Computed values

monoclinic Cd3 S1 Se3 Zn1 (Pm, #6), +0.8% equibiaxial strain in (001); Stillinger-Weber (force field); average volume per atom: 25.9 Å^3/atom
orthorhombic Mo1 W1 (Cmme, #67), under 12 GPa pressure; GGA-PBEsol; average volume per atom: 15.0 Å^3/atom
TaSF2 (P4/mmm), +1% biaxial strain in the (001) plane; GGA-PBEsol; average DOS within approximately ±0.2 eV of the Fermi level: 0.464 states/eV per atom; Fermi-surface average of vF: 5.026 10⁵ m/s; strain energy per atom: 3.099 meV per atom; ⟨σ∥⟩ (tension positive): 2.740 GPa
I3 Sb1, nanosheet; r²SCAN; minimum optical phonon frequency ω_min at the Γ point (imaginary modes negative): 27.29 1/cm
β-Si₃N₄, -1.6% equibiaxial strain in (0001); PBE+D3; average volume per atom: 10.3 Å^3/atom; vs observed: unstrained Si3N4 (P63/m): volume = 10.39 Å³/atom (200 K, diffraction)
cubic C1 Hf4 N3 (Pm-3m, #221); GGA-PBE; lattice parameter along the a axis: 4.562 Å; crystallographic density Dx: 13.43 g/cm³; average nearest-neighbor distance: 2.281 Å
rock-salt CaS (Fm-3m), -1.2% biaxial strain in the (111) plane; PET-OMat-S (machine-learned potential) (remark: without LO-TO splitting); top zone-centre optical mode: 225 1/cm; vs observed: unstrained CaS (Fm-3m): highest zone-centre phonon = 229 cm⁻¹ (single crystal, infrared reflection)
rhombohedral Al1 Ga1 Sc2 Se6 (R3, #146); MACE-MPA-0 (machine-learned potential); GH: 26.61 GPa; Young's modulus (Voigt–Reuss–Hill average): 67.21 GPa; elastic stiffness c11: 94.45 GPa; elastic stiffness c12: 34.63 GPa; elastic stiffness c13: 23.92 GPa; elastic stiffness c33: 75.92 GPa
half-Heusler VFeSb; r²SCAN; ΔEf: -0.12 eV per atom
Fe1 H2 O2, nanosheet; HSE; calculated bandgap: 1.44 eV
rhombohedral As2 B5 N1 P2 (R3m, #160); GGA-PBE (remark: doubtful: the gap is so narrow that the bands may be crossed or inverted); calculated bandgap: 0.11 eV
TiSiN2O (Cc); LDA; calculated bandgap: 2.38 eV
rhombohedral Ga2 La1 O6 Y1 (R32, #155), under 15 GPa pressure; PET-OMAD-S (machine-learned potential); average volume per atom: 10.6 Å^3/atom
2H delafossite AgAlO₂, ε_biax = +4.5% in the (0001) plane, all other strains zero; PBE0@PBE; calculated lowest direct bandgap: 4.855 eV
Cu2TlSe2 (I4/mmm); r²SCAN; calculated bandgap: 0.00 eV
CaZn2NSb (Pmmm); GGA-PBEsol (remark: without LO-TO splitting); top zone-centre optical mode: 384 1/cm
monoclinic Al1 Ga5 Sb6 (Cm, #8); PET-OMat-S (machine-learned potential); average volume per atom: 30.1 Å^3/atom
hexagonal B2 Co3 Zr1 (P6/mmm, #191), under uniaxial strain of +2% in the [11-20] direction; GGA-PBEsol (remark: doubtful); strain energy per atom: 3.489 meV per atom
rock-salt SnAs (Fm-3m, #225); GGA-PBEsol; incompressibility: 74 GPa
gamma-InSe (R3m, #160); r2SCAN+D3(BJ); average volume per atom: 29.5 Å^3/atom
tetragonal Ag1 Cl2 Cu1 (P-4m2, #115), under 1 GPa pressure; PBE+D4 (remark: without LO-TO splitting); top zone-centre optical mode: 245 1/cm
monoclinic Ir1 Ni2 Pd1 Si4 (Pm, #6); PET-OMat-S (machine-learned potential); ΔEf: -0.53 eV per atom
tetragonal Hf1 N2 Nb1 (P4/mmm, #123); GGA-PBEsol; crystallographic density Dx: 11.35 g/cm³; average nearest-neighbor distance: 2.220 Å; lattice parameter along the a axis: 3.140 Å; c lattice constant: 4.443 Å; avg. NN distance at the Hf site (6 neighbors): 2.221 Å
cubic V1 Zn3 (Pm-3m, #221), -1.5% equibiaxial strain in (001); WC; average DOS within approximately ±0.2 eV of the Fermi level: 0.448 states/eV per atom; Fermi-surface average of vF: 3.827 10⁵ m/s; strain energy per atom: 4.460 meV per atom; ⟨σ∥⟩ (tension positive): -3.814 GPa
rhombohedral C1 Ge4 Si5 (R3m, #160), under uniaxial strain of -2% in the [0001] direction; GGA-PBEsol; average DOS within approximately ±0.2 eV of the Fermi level: 0.097 states/eV per atom; strain energy per atom: 4.655 meV per atom; uniaxial tensile stress (negative in compression): -3.912 GPa
monoclinic Ge7 Si5 (C2, #5); r²SCAN (remark: doubtful); direction-averaged hole mass mh (harmonic mean): 0.334 m0
trigonal Al1 Ti1 (P-3m1, #164); EAM (force field) (remark: doubtful: it relaxed to a cell whose proportions differ from the given one's by over 8%); average volume per atom: 17.7 Å^3/atom
Ga3BAs4 (R3m), on the lattice of Ga3BP4; GGA-PBE; average nearest-neighbor distance: 2.239 Å; first-shell ⟨d⟩ at the As site: 2.287 Å
2H-GaP; GGA-PBE; average volume per atom: 20.9 Å^3/atom; vs observed: GaP (F-43m): volume = 20.24 Å³/atom (diffraction)
monoclinic C2 Li1 Na1 (C2, #5); GGA-PBE; calculated bandgap: 3.46 eV
trigonal Ba3 Hf2 O9 Zr1 (P-3m1, #164); MACE-MPA-0 (machine-learned potential) (remark: without LO-TO splitting); top zone-centre optical mode: 746 1/cm
hexagonal Al9 Co2 Eu1 (P6/mmm, #191), under uniaxial strain of +4.5% in the [1-100] direction; GGA-PBE; average volume per atom: 17.8 Å^3/atom; vs observed: unstrained Al9 Co2 Eu1 (P6/mmm): volume = 17.40 Å³/atom (293 K, diffraction)